According to DFT-PBE, C49-Si2Ti has an a of 3.547 Å, a unit-cell parameter b of 13.56 Å, a unit-cell edge length c of 3.578 Å, a ρ_calc of 4.017 g/cm^3, an average nearest-neighbor distance ⟨d_NN⟩ of 2.503 Å and a smallest first-neighbour distance of silicon of 2.402 Å. In the lab, Si2Ti (Cmcm) shows a density of 3.85 g/cm³ (C49, X-ray). In the lab, Si2Ti (Cmcm) shows a = 3.55, b = 13.49, c = 3.55 Å (film, X-ray diffraction, on the paper's own axes). At the DFT (r2SCAN) level, In3GaTe3Se (space group Immm) (+0.8% uniaxial strain along [100]) shows an a of 6.120 Å, a unit-cell parameter b of 6.117 Å, a unit-cell edge length c of 12.00 Å, a ρ_calc of 6.476 g/cm^3, an average nearest-neighbor distance ⟨d_NN⟩ of 2.946 Å and a smallest first-neighbour distance of tellurium of 2.965 Å. At the DFT-PBE level, Co11DyTi (space group Imm2, #44) shows an a of 4.668 Å, a unit-cell parameter b of 8.333 Å and a unit-cell edge length c of 8.312 Å. According to DFT-PBEsol, V2W3 (space group C2/m) has an a of 12.58 Å, a unit-cell parameter b of 4.346 Å, a unit-cell edge length c of 2.700 Å, a ρ_calc of 14.85 g/cm^3, an average nearest-neighbor distance ⟨d_NN⟩ of 2.603 Å and a conventional unit-cell parameter β of 98.07 °. At the DFT-PBE level, CoGa5Ti (space group P4/mmm, #123) (at 3 GPa) shows an a of 4.049 Å, a unit-cell edge length c of 6.471 Å, a ρ_calc of 7.128 g/cm^3, an average nearest-neighbor distance ⟨d_NN⟩ of 2.522 Å, a smallest first-neighbour distance of gallium of 2.416 Å and a distance from Ga to its farthest first-shell neighbor of 2.863 Å. At the DFT-PBE level, HIV (space group P6_3/mmc, #194) (at 6 GPa) shows an a of 4.601 Å, a unit-cell edge length c of 6.848 Å, a ρ_calc of 4.732 g/cm^3, an average nearest-neighbor distance ⟨d_NN⟩ of 2.027 Å, a smallest first-neighbour distance of hydrogen of 1.712 Å and a distance from H to its farthest first-shell neighbor of 1.712 Å. At the DFT-PBE level, AlAs3In2 (space group I-4m2, #119) shows an a of 4.260 Å, a unit-cell edge length c of 18.13 Å, a ρ_calc of 4.860 g/cm^3 and an average nearest-neighbor distance ⟨d_NN⟩ of 2.587 Å. According to PBE+D3(BJ), H2O (space group C222_1, #20) has an a of 4.340 Å, a unit-cell parameter b of 7.131 Å, a unit-cell edge length c of 6.612 Å, a ρ_calc of 1.170 g/cm^3, an average nearest-neighbor distance ⟨d_NN⟩ of 1.082 Å and a minimum H–neighbor distance d_min of 1.015 Å. Experimentally, it has a = 4.5, b = 7.8, c = 5.56 Å (diffraction, on the paper's own axes). Experimentally, H2O (ice Ih, P63/mmc) has a density of 0.92 g/cm³ (273 K). According to DFT-PBEsol, O8PbSn3 (space group Cmmm, #65) has an a of 6.811 Å, a unit-cell parameter b of 6.831 Å, a unit-cell edge length c of 6.522 Å, a ρ_calc of 7.566 g/cm^3 and an average nearest-neighbor distance ⟨d_NN⟩ of 2.076 Å. At the rev-vdW-DF2 level, Ge2SbScSe5 (space group P3m1, #156) (-0.75% biaxial strain in the (0001) plane) shows an a of 3.931 Å, a unit-cell edge length c of 16.07 Å, a ρ_calc of 5.457 g/cm^3, an average nearest-neighbor distance ⟨d_NN⟩ of 2.736 Å, a smallest first-neighbour distance of antimony of 2.765 Å and a distance from Sb to its farthest first-shell neighbor of 3.059 Å. At the DFT-PBEsol level, AsGa4P2Sb (space group Cm, #8) (-2.4% biaxial strain in the (001) plane) shows an a of 14.49 Å, a unit-cell parameter b of 3.896 Å, a unit-cell edge length c of 6.952 Å, a ρ_calc of 5.076 g/cm^3, an average nearest-neighbor distance ⟨d_NN⟩ of 2.387 Å and a smallest first-neighbour distance of phosphorus of 2.338 Å. According to rev-vdW-DF2, WMo3Te8 (space group Imm2) (-1% biaxial strain in the (010) plane) has an a of 3.500 Å, a unit-cell parameter b of 28.28 Å, a unit-cell edge length c of 6.062 Å, a ρ_calc of 8.262 g/cm^3, an average nearest-neighbor distance ⟨d_NN⟩ of 2.726 Å and a smallest first-neighbour distance of tellurium of 2.725 Å.